First-principles data

Compound	Symmetry	Theory	Result	measured
SrLa4Si3O13	P63	HSE06	calculated smallest direct band-gap energy E_g,dir 6.47 eV	-
CaCd2Se3	Imm2	HSE06	calculated smallest direct band-gap energy E_g,dir 2.38 eV	-
Zn3InGaO6	R3m	HSE06	calculated smallest direct band-gap energy E_g,dir 2.80 eV	-
MgHgSeS	P3m1	HSE06	calculated smallest direct band-gap energy E_g,dir 1.28 eV	-
Ga2Sb2Sr	P2/m	HSE06	calculated smallest direct band-gap energy E_g,dir 0.60 eV	-
rock-salt manganese telluride	-	HSE06	calculated smallest direct band-gap energy E_g,dir 1.86 eV	MnTe (NiAs type, P63/mmc): smallest direct gap 1.3 eV (approximate)
BaGa2O7Sb2	R32	HSE06	calculated smallest direct band-gap energy E_g,dir 4.62 eV	-
n = 2 Ruddlesden–Popper O7Sr3Ti2	-	HSE06	calculated smallest direct band-gap energy E_g,dir 3.76 eV; calculated E_g^SOC 3.47 eV; crystal density 5.08 g cm⁻³; decomposition energy ΔE_d (compound minus competing phases) -2 meV atom⁻¹	band gap 3.44 eV (powder, 295 K, diffuse reflectance)
O4SbTa	Pnna	HSE06	calculated smallest direct band-gap energy E_g,dir 4.17 eV	O4SbTa (Pna21): band gap 3.7 eV (powder, diffuse reflectance)
GaGe2Sb	I-42d	HSE06	calculated smallest direct band-gap energy E_g,dir 0.41 eV	-
chalcopyrite cadmium tin phosphide	-	HSE06	calculated smallest direct band-gap energy E_g,dir 1.17 eV; crystal density 4.77 g cm⁻³; decomposition energy ΔE_d (compound minus competing phases) -17 meV atom⁻¹	band gap 1.17 eV, density 4.853 g/cm³ (chalcopyrite, X-ray)
CdCu2GeSe2Te2	C2	HSE06	calculated smallest direct band-gap energy E_g,dir 0.79 eV; calculated E_g^SOC 0.66 eV	-